{"formula": "Nb4WSe10", "sg": "R3m", "case": "-1.5% biaxial strain in the (0001) plane", "xc": "r2SCAN+rVV10", "V/N [Å³ per atom]": 21.3}
{"formula": "SbSeI", "sg": "Pnma", "case": "+0.75% biaxial strain in the (001) plane", "measured": "unstrained SbSeI (Pnma): volume 31.15 Å³/atom (diffraction)", "xc": "rev-vdW-DF2", "V/N [Å³ per atom]": 32.3}
{"formula": "C12H10Cl2HgN2O4", "sg": "P-1, No. 2", "case": "-3% (001) biaxial strain", "measured": "unstrained C12H10Cl2HgN2O4 (P-1): volume 11.63 Å³/atom (298 K, diffraction)", "xc": "r2SCAN+D3(BJ)", "V/N [Å³ per atom]": 10.6}
{"formula": "MnCo2Pt8", "sg": "C2/m, No. 12", "xc": "PET-OMat-S (machine-learned potential)", "V/N [Å³ per atom]": 14.7}
{"formula": "Ca2ZrPdO6", "sg": "Fm-3m, No. 225", "xc": "GGA-PBEsol", "V/N [Å³ per atom]": 12.4}
{"formula": "La3LuCo4Sn2", "sg": "Amm2, No. 38", "case": "external pressure of 4.5 GPa", "xc": "PET-OMat-S (machine-learned potential)", "V/N [Å³ per atom]": 20.3}
{"formula": "MnCuS2", "sg": "R-3m, No. 166", "xc": "PET-OMat-S (machine-learned potential)", "V/N [Å³ per atom]": 17.0}
{"formula": "W3VS6Se2", "sg": "P3m1", "xc": "rVV10", "V/N [Å³ per atom]": 19.2}